Computed values

r²SCAN run on Li3N in P6/mmm, -0.5% uniaxial strain along [0001] finished: V/N = 11.1 A^3/atom [measured: unstrained Li3N (P6/mmm): volume 11.36 Å³/atom (diffraction)]
TASK run on ordered In₀.₅Ga₀.₅Se in I222 finished: calculated Eg = 0.68 eV
rev-vdW-DF2 run on AuBS₂ in Pmc2₁ finished: DOS near EF (about ±0.4 eV) = 0.172 states/eV per atom
DFT-LDA run on PdPtSn8 in C222 finished: DOS near EF (about ±0.2 eV) = 0.385 states/eV per atom
GGA-PBE run on TiV2W3N6 in Imm2, +3% uniaxial strain along [001] finished: calculated Eg = 0.00 eV
GGA-PBEsol run on InAl₃P₂As₂ in Pmm2, -1.5% biaxial strain in the (010) plane (remark: doubtful) finished: ε(0) = 11.9
DFT-LDA run on Sr₂InTaO₆ in I4/m (remark: doubtful: it includes the strain energy of another functional's geometry) finished: relative energy E_rel (reference: C2/m structure) = 3.87 meV per atom
r²SCAN run on ordered NbAs₀.₇₅P₀.₂₅ in P1, P1 order with 38% unlike pairs finished: D_calc = 7.582 g/cm3, mean nearest-neighbour distance = 2.576 Å, a-axis lattice constant = 6.323 Å, b = 6.859 Å, c-axis length = 7.668 Å
GGA-PBEsol run on Cs2AgYCl6 in Fm-3m, -1% biaxial strain in the (001) plane finished: ε∞ (isotropic average) = 3.339, isotropically averaged refractive index n(λ → ∞) = 1.827, birefringence n∥ − n⊥ relative to the optic axis = -0.011
PET-OMAD-S (machine-learned potential) run on Ir2Pd in I4/mmm, -1% uniaxial strain along [001] finished: V/N = 14.2 A^3/atom
GGA-PBE run on TiMoAlC in P3̄m1, +3% biaxial strain in the (0001) plane finished: DOS near EF (about ±0.2 eV) = 0.293 states/eV per atom
GGA-PBE run on CdMgSSe in P3m1, +0.5% uniaxial strain along [1-100] finished: electron effective mass = 0.16 m_0
PET-OMat-S (machine-learned potential) run on FeNi₂ZnAl₂ in Pm, +2% uniaxial strain along [001] finished: V/N = 12.0 A^3/atom
revPBE run on Al3P2As in P3m1 finished: calculated direct band gap = 2.510 eV
LAK run on YScAlN₃ in P3m1 finished: harmonic average of the effective mass of holes over crystal directions = 0.459 m_0
GGA-PBEsol run on K₁₀N₃I in P6̄m2, +2.4% uniaxial strain along [0001] finished: V/N = 36.8 A^3/atom
CHGNet 0.3.0 (machine-learned potential) run on gallium phosphide in R3̄m, -0.8% biaxial strain in the (10-10) plane finished: V/N = 20.9 A^3/atom [measured: unstrained GaP (F-43m): volume 20.24 Å³/atom (diffraction)]
DFT-LDA run on cubic strontium titanate, +1.6% biaxial strain in the (001) plane finished: lowest ω_opt(Γ) (< 0 if imaginary) = -142.2 cm-1, ε∞ (isotropic average) = 6.427 [measured: unstrained SrTiO3 (perovskite, Pm-3m): electronic permittivity 5.2]
GGA-PBEsol run on ideal β-cristobalite germanium dioxide in Fd3̄m, -1% biaxial strain in the (110) plane (remark: doubtful) finished: strain energy = 2.384 meV per atom
HSE06@PBE run on K₅AgSe₃ in P6̄2m, -0.75% biaxial strain in the (0001) plane finished: calculated Eg = 1.93 eV
HSEsol run on ordered GaSe₀.₇₅S₀.₂₅, 2D sheet, +0.5% biaxial strain in its plane finished: calculated direct band gap = 3.031 eV
r2SCAN+rVV10 run on Ge2ZrTiO6 in I4mm finished: V/N = 13.2 A^3/atom
GGA-PBEsol run on BaSrZr2O6 in Amm2 finished: a-axis lattice constant = 8.318 Å, b = 5.884 Å, c-axis length = 5.898 Å, D_calc = 5.792 g/cm3, mean nearest-neighbour distance = 2.212 Å
GGA-PBE run on In2NAs in P3m1 (remark: doubtful) finished: Fermi velocity averaged over the Fermi surface = 3.728 10⁵ m/s